Crystal  Space group  System  measured  Functional  Remark  Result
In4NSb3  Cm, no. 8  -  -  DFT-HSE06  -  calculated E_gap 0.0 eV
ScZnCuSe3  Cm, no. 8  -  -  DFT-PBEsol  doubtful  directionally averaged hole effective mass (harmonic mean) 0.833 m₀
AlGa4In2P7  Imm2, no. 44  -  -  GFN1-xTB (tight binding)  -  average volume per atom 23 Å³ per atom
cubic GaAs  -  uniaxial [001] strain of +1.5%  unstrained GaAs (F-43m): volume 22.59 Å³/atom (diffraction)  SCAN  -  average volume per atom 23 Å³ per atom